DFT results

Compound & Symmetry & Case & Method & Remark & Result & experiment \\
\hline
SrMg2Hf2O7 & I4/mmm, no. 139 & - & r2SCAN+D3(BJ) & - & electron effective mass 0.53 m₀ & - \\
Sn3MgO4 & Amm2, no. 38 & - & rVV10 & - & average volume per atom 18.5 Å^3/atom & - \\
TiNiCu & I4mm, no. 107 & - & r2SCAN+rVV10 & - & average volume per atom 12.5 Å^3/atom & - \\
CrZnAl2 & I-4m2, no. 119 & - & PET-OMat-S (machine-learned potential) & - & formation energy from the elements -0.09 eV per atom & - \\
HgZn3Te2S2 & Cm, no. 8 & - & HSE & - & formation energy from the elements -0.57 eV per atom & - \\
Ru2Ni3Ag & P4/mmm, no. 123 & - & vdW-DF-cx & - & density of states N(E) averaged over approximately E_F ± 0.2 eV 1.349 states/eV per atom & - \\
YAuSi & P6_3mc, no. 186 & - & GGA-PBEsol & - & average volume per atom 19.9 Å^3/atom & volume 20.03 Å³/atom (diffraction) \\
LiLa2AgO2Se2 & P-4m2, no. 115 & - & WC & - & calculated E_gap 1.85 eV & - \\
Al5AsSb4 & R3m & at 0.5 GPa & PET-MAD-S 1.6 (machine-learned potential) & - & Tr(κ_L)/3 at 300 K 30.25 W/m-K; lattice thermal conductivity κ_⊥ (normal to c) at 300 K 32.95 W/m-K; directionally averaged lattice thermal conductivity at 300 K without isotope scattering 30.81 W/m-K & - \\
Ba3CaTe4 & Cmmm, no. 65 & +1% biaxial strain parallel to (001) & mBEEF & - & average volume per atom 42.4 Å^3/atom & - \\
GaAlNP & Pmc2_1, no. 26 & under 9 GPa & r²SCAN & - & lattice parameter a 3.433 Å; lattice constant b 5.923 Å; lattice parameter c 5.583 Å; theoretical density 4.145 g/cm3; mean distance to the closest neighbouring atom 2.003 Å; min. Al–1NN distance 1.866 Å & - \\
CaCuP & P6_3/mmc, no. 194 & - & GGA-PBEsol & doubtful: the average over energy may be far from the value at the Fermi level itself, and can even change the other way & density of states N(E) averaged over approximately E_F ± 0.2 eV 0.157 states/eV per atom & - \\
Ga4Se5S & Cm, no. 8 & - & r2SCAN+D4 & - & formation energy from the elements -0.71 eV per atom & - \\
ZrNiSn & P63mc & - & r²SCAN & - & average volume per atom 18.5 Å^3/atom & ZrNiSn (F-43m): volume 19.04 Å³/atom (diffraction) \\
hexagonal zinc sulfide & - & +1% biaxial strain parallel to (10-10) & DD-RSH-CAM & - & calculated lowest direct bandgap 3.871 eV & unstrained ZnS (2H, P63mc): band gap 3.91 eV (2 K, gap at Gamma) \\
TaRuAl & Cmcm & - & r²SCAN & - & λ_e-ph 0.571; electronic mean free path at T = 300 K 6.436 nm & - \\
K & Im-3m & +1% biaxial strain in the (001) plane & GGA-PBEsol & - & basal-plane ρλ 21.84 10⁻¹⁶ Ω m²; out-of-plane (c-axis) ρλ product 21.88 10⁻¹⁶ Ω m²; E(ε) − E(0) 0.178 meV atom⁻¹; mean in-plane normal stress in the tension-positive convention 0.033 GPa & - \\
LaIrH6 & R-3m, no. 166 & (11-20) biaxial strain, ε_∥ = +2.4%, ε_⊥ = 0 & MACE-MPA-0 (machine-learned potential) & - & E(ε) − E(0) 5.428 meV atom⁻¹; mean in-plane normal stress in the tension-positive convention 3.657 GPa & - \\
full-Heusler TaFe2Al & Fm-3m & - & PBEsol+DMFT & - & calculated E_gap 0.22 eV & - \\
AgCuZn2 & I4/mmm, no. 139 & - & r²SCAN & - & density of states N(E) averaged over approximately E_F ± 0.2 eV 0.243 states/eV per atom; average Fermi velocity 14.07 10⁵ m/s; ħω_p (directional average) 9.652 eV; basal-plane Drude plasma energy ħω_p 9.539 eV; ω_p ∥ c 9.874 eV; ρ × λ (directional average) 7.633 10⁻¹⁶ Ω m² & - \\
Nb4V3Mo2 & P-3m1 & - & HISS & - & calculated E_gap 0.00 eV & - \\
antifluorite magnesium germanide & - & - & HISS & without LO-TO splitting & ω_max(Γ) 263 cm^-1 & - \\
Mo2RuAl & Immm & - & HSE & - & average volume per atom 14.3 Å^3/atom & - \\
CaPdAl6 & P4/mmm, no. 123 & - & MACE-MPA-0 (machine-learned potential) & without LO-TO splitting & ω_max(Γ) 364 cm^-1 & - \\